| Compound | Symmetry | Functional | V/N [Å³ per atom] | observed |
|---|---|---|---|---|
| SnGeSb4Te8 | Cm, No. 8 | PBE+D3(BJ) | 30.8 | - |
| Y2Sc2InN5 | I4/mmm | SevenNet-0 (machine-learned potential) | 13.2 | - |
| In2Ga3AlP6 | C2, No. 5 | PET-MAD-S 1.6+D3(BJ) (machine-learned potential) | 21.7 | - |
| GaSe | P-6m2 | PET-MAD-S 1.6+D3(BJ) (machine-learned potential) | 24.4 | volume = 24.14 Å³/atom (diffraction) |
| NaY2ScS4 | C2/m, No. 12 | PET-MAD-S 1.6 (machine-learned potential) | 20.5 | - |
| CuPt-type InGaAs2 | - | MACE-MPA-0 (machine-learned potential) | 26.8 | - |
| Mg3ZnS2O2 | Cmmm | SevenNet-0 (machine-learned potential) | 14.1 | - |
| Cs2SiCl2F4 | I4/mmm, No. 139 | DFT (LDA) | 20.1 | - |
| Pt2Pd2AlZn3 | Fmm2, No. 42 | DFT-PBEsol | 13.9 | - |
| white tin (tin) | - | DFT-PBE | 28.4 | volume = 27.06 Å³/atom (298 K, diffraction) |
| beta-GaS | P63/mmc | PBE+D3(BJ) | 21.5 | volume = 21.57 Å³/atom (diffraction) |
| KLiTa2O6 | R3 | DFT-r2SCAN | 12.4 | - |